With PBEsol+D3(BJ)-ATM, we obtain for Cs4TeSe (space group No. 123) (remark: doubtful) a hole mass (harmonic mean over directions) of 1.726 m_e.
Calculations on La3Na3S3Te2Se (space group No. 8) with r2SCAN yield a static dielectric constant of 14.4.
Calculations on BaTe3 (space group No. 63) with PBEsol yield a shear modulus (Hill average) of 6.03 GPa, a Young's modulus (Hill average) of 16.27 GPa, a Poisson's ratio (Hill average) of 0.348, a longitudinal speed of sound in a polycrystal of 2.142 km/s, a transverse speed of sound in a polycrystal of 1.035 km/s and an elastic Debye temperature of 102.7 K.
With mTASK, we obtain for LiAg2Ga3O6 (space group C2/m) a calculated band gap of 2.32 eV.
With r2SCAN, we obtain for Al2Zn2O5 (space group No. 46) a density of 4.987 g/cm³, a mean distance to the nearest neighbour of 1.838 Å, a lattice constant a of 13.24 Å, a lattice constant b of 5.046 Å, a lattice constant c of 5.277 Å and a mean distance from the Zn site to its 7 nearest neighbours of 2.313 Å.
Calculations on AlInN2 (space group No. 31) (under uniaxial strain of +1.6% in the [010] direction, other dimensions fixed) with HSE06 yield a calculated band gap of 2.09 eV. Experiment gives Al0.5In0.5N (alloy, wurtzite, P63mc) an optical gap of 2.56 eV (film, sputtered on sapphire, degenerate n-type 10^20-10^21 cm-3, Burstein-Moss shifted).
Calculations on rock-salt ScSe (space group No. 225) with SevenNet-0 (machine-learned potential) yield a volume of 20.6 Å³/atom. In experiments on ScSe (Fm-3m), the volume is 20.09 Å³/atom (diffraction).
With PBEsol, we obtain for AlGaZn2Li (space group No. 119) a lowest optical phonon at the zone centre (negative if imaginary) of 95.06 cm⁻¹.
Calculations on Sc2AlN3 (space group P-3m1) with HSE06+BSE yield a refractive index at 589 nm with excitons of 3.177.
With r2SCAN, we obtain for Si3C (space group No. 115) (biaxial ε∥ = +1.6%, (001) plane) a calculated band gap of 0.00 eV.
With optB88-vdW, we obtain for Y3SeS2 (space group P-3m1) a density of states within about 0.2 eV of the Fermi level of 0.496 states/eV per atom.
With WC, we obtain for Cu2SrSi2 (space group No. 69) a density of states within about 0.4 eV of the Fermi level of 0.337 states/eV per atom.